Crystal & Symmetry & Case & Theory & Remark & Result & lab value \\
\hline
Li2TaNbO6 & R3 & +1.6% biaxial strain in the (0001) plane & PBEsol & - & lattice constant a 5.209 Å; lattice constant c 13.65 Å; density 5.961 g/cm³; mean distance to the nearest neighbour 1.939 Å; shortest distance from Li to its first shell of neighbours 2.083 Å; longest distance from Li to its first shell of neighbours 2.290 Å & - \\
CsCl-type CsI & Pm-3m & at 1.5 GPa & PBEsol+D3(BJ) & - & calculated smallest direct gap 3.728 eV & CsI (CsCl type, Pm-3m) at ambient pressure: band gap 6.1 eV (mostly low-temperature values) \\
spinel MgRh2O4 & - & uniaxially strained by -3% along [001] & HSE06@PBE & doubtful: the step to a band edge, which was taken from another method's bands, may not hold here & calculated smallest direct gap 2.849 eV & - \\
alpha-cristobalite SiO2 & P41212 & +2% uniaxial strain along [001], other dimensions held & PBEsol & without LO-TO splitting & highest zone-center phonon 1193 cm⁻¹ & unstrained SiO2 (P41212): highest zone-centre phonon 1196 cm⁻¹ (powder, infrared spectroscopy) \\
ordered Sn0.5Ge0.5S0.25Se0.75 & Pm & +3.6% [010]/[001] shear strain & HSE06@PBE & - & calculated band gap 1.07 eV & - \\
ordered PbZr0.5Hf0.5O3 & Pmm2 & (001) in-plane biaxial strain of +2%, no out-of-plane cell relaxation & PBEsol & - & electron effective mass 0.34 electron masses & - \\
Nb3Mo3PtAl & Pmm2 & uniaxially strained by -1% along [100] & PBEsol & - & volume 15.8 Å³ per atom & - \\
GeBiSb3Te7 & P3m1 & - & rev-vdW-DF2 & - & volume 32.1 Å³ per atom & - \\